S2Br2 (Aea2): theory against experiment

Volume: experiment: 30.02 Å³/atom (diffraction) | calculated: rev-vdW-DF2 27.92 Å³/atom; r2SCAN+D3(BJ) 29.09 Å³/atom; r2SCAN+D4 29.62 Å³/atom; HSE06+D3 33.44 Å³/atom; PET-OMAD-S+D3(BJ) (machine-learned potential) 24.79 Å³/atom; r2SCAN+rVV10 28.56 Å³/atom